When SiC in R3m is calculated with r2SCAN meta-GGA, the density of states within about 0.2 eV of the Fermi energy is 0.145 states/eV per atom.
We ran rev-vdW-DF2 on Sn2W2Se5Te3 in P3m1, trigonal and found that its average volume per atom is 25.0 Å3/atom.
We ran DFT (PBEsol) on Pb2FeNbO6 in Pmm2 (spins alternating (010) planes) and found that its average volume per atom is 13.5 Å3/atom.
We ran rigid-ion Morse (force field) on Li2SiO3 in Cmc21, orthorhombic (-1.2% biaxial strain parallel to (001)) and found that its ΔE vs. the undeformed cell is 1.532 meV atom⁻¹ and its average in-plane normal stress (+ tensile, − compressive) is -2.095 GPa.
We ran DFT (PBEsol) on a freestanding sheet of NbMoS4 (uniaxial strain of +1.5% in the sheet plane, transverse to the shortest primitive vector, no Poisson relaxation) and found that its average nearest-neighbour interatomic distance is 2.415 Å, its distance between the outermost atomic planes is 3.101 Å, its minimum distance from S to its nearest neighbors is 2.410 Å and its longest center-to-vertex distance in the S coordination polyhedron is 2.468 Å.
When Ni3Si in Pm-3m is calculated with r2SCAN meta-GGA (remark: doubtful), the density of states within about 0.2 eV of the Fermi energy is 0.484 states/eV per atom.
When NaCdSb in Pnma, orthorhombic (-1.2% biaxial strain parallel to (100)) is calculated with r2SCAN meta-GGA, the longest center-to-vertex distance in the Cd coordination polyhedron is 3.002 Å and the out-of-plane strain ε⊥ for the (100) orientation is 0.799 %.
When FeSi-type RuSi in P213, cubic (-1.5% biaxial strain parallel to (001)) is calculated with PBE0 (remark: doubtful: the step to a band edge, which was taken from another method's bands, may not hold here), the theoretical smallest direct gap is 1.549 eV. Measurements on unstrained RuSi (P213) find a band gap of 0.31 eV (activated resistivity).
When NaSrTa2O6 in Cmmm, orthorhombic (-1% biaxial strain parallel to (001)) is calculated with PET-OMAD-S (machine-learned potential), the ΔE vs. the undeformed cell is 2.358 meV atom⁻¹ and the average in-plane normal stress (+ tensile, − compressive) is -2.982 GPa.
We ran DFT (PBE) on TiSi in Cmmm, orthorhombic (+4.5% biaxial strain parallel to (001)) and found that its longest center-to-vertex distance in the Ti coordination polyhedron is 2.916 Å and its out-of-plane strain ε⊥ for the (001) orientation is -3.741 %.
When NbSi5C6 in P3m1, trigonal (-0.8% biaxial strain parallel to (0001)) is calculated with DFT (PBE), the theoretical energy band gap is 0.00 eV.
We ran DFT (PBE) on CoAl in R-3m, rhombohedral and found that its a is 2.710 Å, its unit-cell parameter c is 24.50 Å, its density is 5.495 g/cc, its average nearest-neighbour interatomic distance is 2.471 Å, its minimum distance from Al to its nearest neighbors is 2.503 Å and its longest center-to-vertex distance in the Al coordination polyhedron is 2.855 Å. In the lab, CoAl (B2, Pm-3m) shows a density of 6.14 g/cm³ (from lattice parameters).
When CdSiSb2 in P3m1 is calculated with DFT-LDA, the theoretical energy band gap is 0.00 eV.
When LiPt7 in Fm-3m, cubic is calculated with DFT-LDA, the average volume per atom is 14.3 Å3/atom. As measured, it has a volume of 14.41 Å³/atom (diffraction).
When Ag5NBr2 in R-3m, rhombohedral is calculated with PET-OMat-S (machine-learned potential), the formation energy per atom is 0.26 eV/atom.
We ran PET-MAD-S 1.6 (machine-learned potential) on a sheet of Bi2InSb3Te9 and found that its formation energy per atom is -0.22 eV/atom.
We ran GFN1-xTB (tight binding) on ZrSe2 in Pca21, orthorhombic and found that its shear sound speed (polycrystalline) is 2.243 km s⁻¹ and its θD^el is 262.3 K.
We ran DFT (PBEsol) on Ti2NbN3 in C2/m, monoclinic (-2% biaxial strain parallel to (001)) and found that its density of states within about 0.4 eV of the Fermi energy is 0.425 states/eV per atom, its ΔE vs. the undeformed cell is 12.98 meV atom⁻¹ and its average in-plane normal stress (+ tensile, − compressive) is -10.85 GPa.
We ran r2SCAN meta-GGA on AgInBi in Imm2, orthorhombic (+1% strain applied along the [010] axis) and found that its average volume per atom is 25.2 Å3/atom.
We ran HSE06 hybrid DFT on Hg2ZnTe3 in C2, monoclinic (+1% strain along [100], no Poisson relaxation) and found that its theoretical energy band gap is 1.31 eV.
We ran DFT (PBE) on Li2TaNbO6 in R-3 (+3.6% biaxial strain in the (0001) plane) and found that its a is 5.398 Å, its unit-cell parameter c is 13.53 Å, its density is 5.601 g/cc, its average nearest-neighbour interatomic distance is 2.033 Å, its minimum distance from O to its nearest neighbors is 2.008 Å and its longest center-to-vertex distance in the O coordination polyhedron is 2.133 Å.
When In2Al3BN6 in Cm, monoclinic is calculated with DFT (PBE), the effective mass of electrons is 0.23 m₀.
When TlInP2 in R3m, rhombohedral (+2% biaxial strain parallel to (11-20)) is calculated with DFT (PBE), the average volume per atom is 28.3 Å3/atom.
When VAl3N in Pm-3m, cubic (with the lattice vectors of VFe3N) is calculated with DFT (PBE), the density of states within about 0.2 eV of the Fermi energy is 0.800 states/eV per atom and the highest spin moment of any atom is 0.594 μ_B.
We ran MACE-MPA-0 (machine-learned potential) on Hf2VNb3N6 in P3m1 (remark: without LO-TO splitting) and found that its top zone-centre optical mode is 513 cm⁻¹.
We ran GW (G0W0 from PBE) on WSeTe in P63mc (+1% uniaxial strain along [11-20]) and found that its theoretical smallest direct gap is 1.681 eV.
When YGaSc2Al2N6 in C2, monoclinic is calculated with DFT (PBEsol), the directional harmonic mean hole mass ⟨1/mh*⟩⁻¹ is 0.644 m₀.
When a freestanding sheet of GeSe (uniaxially strained by +2.25% along a shortest lattice vector, transverse dimensions unchanged) is calculated with DFT (PBEsol) (remark: without LO-TO splitting), the top zone-centre optical mode is 239 cm⁻¹.
When a freestanding sheet of TiSSe (uniaxially strained in-plane by +2.4%, normal to a shortest lattice vector) is calculated with revPBE (remark: doubtful), the density of states within about 0.2 eV of the Fermi energy is 0.139 states/eV per atom.
When BaCo2Ge2O7 in Cmcm, orthorhombic is calculated with PBE+U, the highest spin moment of any atom is 2.700 μ_B.
We ran r2SCAN meta-GGA on Pb2HfSnO6 in P4/mmm, tetragonal (5 GPa) and found that its effective mass of electrons is 0.29 m₀.
When BaCaF2Cl2 in R-3m (at 1 GPa) is calculated with DFT-LDA, the directional harmonic mean hole mass ⟨1/mh*⟩⁻¹ is 3.685 m₀.